Calculated properties

formula	space group	system	functional	mean atomic volume [Å³ per atom]	expt.
K4AgAuSbAs	Cm	+1.5% biaxial strain in the (001) plane	PET-OMAD-S (machine-learned potential)	31.4	-
AlIn3O6	R3	-	MACE-MPA-0 (machine-learned potential)	11.9	-
monoclinic AlN₆Sc₅	No. 10	under uniaxial strain of -2% in the [001] direction	DFT-PBEsol	10.6	-
NaCl-type BaTe	-	-	DFT-r2SCAN	44.3	volume 42.62 Å³/atom (diffraction)